We ran GGA-PBEsol on AlIn2AsSb2 [I-4m2] and found that its elastic constant C44 is 32.39 GPa, its Poisson's ratio (Hill average) is 0.286, its Vickers hardness (empirical estimate) is 3.755 GPa, its longitudinal speed of sound in a polycrystal is 3.999 km/s, its transverse speed of sound in a polycrystal is 2.188 km/s and its elastic Debye temperature is 232.1 K.
We ran LDA on cubic HfPbO3 [Pm-3m] (Pmmm prior to relaxation) and found that its energy relative to the Pm-3m structure is 0.00 meV/atom.
We ran GGA-PBEsol on 2H-SiC [P63mc] (started as wurtzite) and found that its formation energy is -0.27 eV/atom. In the lab, SiC (F-43m) shows a formation enthalpy of -73.1 kJ/mol, or -0.379 eV per atom (give or take 0.033, at 298 K).
When Ag [Fm-3m] is calculated with PET-OMAD-S (machine-learned potential), the volume is 16.6 Å³/atom. When it is measured, the volume is 17.06 Å³/atom (diffraction).
We ran rev-vdW-DF2 on GeBiGa3Te7 [P3m1] and found that its density of states within about 0.4 eV of the Fermi level is 0.366 states/eV per atom.
When Y3InN4 [R-3m] (-2.4% biaxial strain in the (0001) plane) is calculated with GGA-PBE, the volume is 13.8 Å³/atom.
When Ag3SBr [R32] is calculated with PET-OMAD-S (machine-learned potential), the energy relative to the R3 structure is 18.17 meV/atom.
When ScLiS2 [P3m1] is calculated with SevenNet-0+D3(BJ) (machine-learned potential), the volume is 20.4 Å³/atom.
We ran GGA-PBEsol on Mn2CoFe3 [P3m1] and found that its formation energy is 0.01 eV/atom.
We ran GGA-PBEsol on CrMo2N3 [Cmc2_1] and found that its formation energy is -0.59 eV/atom.
When ZrHfSr2O6 [P4/mbm] is calculated with HSE06@PBE, the calculated band gap is 5.74 eV.
When Pd5Co2Fe [Pm] is calculated with r²SCAN, the magnetic moment is 1.08 μB/atom.